DFT results

| Compound | Symmetry | Method | Volume [Å^3/atom] | measured |
|---|---|---|---|---|
| SrCaHgP2 | Cmc21 | PBEsol | 24.0 | - |
| Sc3Sb2Te | C2/m, No. 12 | r2SCAN+SOC | 25.4 | - |
| NaBTiO4 | I-4, No. 82 | r2SCAN | 12.6 | - |
| SrTa2O6 | P-31m, No. 162 | r2SCAN | 14.4 | SrTa2O6 (Pnma): volume = 13.12 Å³/atom (diffraction) |
| TiIn3 | I4/mmm | PET-OMAD-S (machine-learned potential) | 20.5 | - |
| Cs4HF2Br | Pmmm, No. 47 | PET-MAD-S 1.6 (machine-learned potential) | 34.3 | - |
| Sc5GeSe5 | C2/m, No. 12 | PBEsol | 21.2 | - |
| rock-salt CaO | Fm-3m | PBEsol | 13.5 | volume = 13.95 Å³/atom (298 K, diffraction) |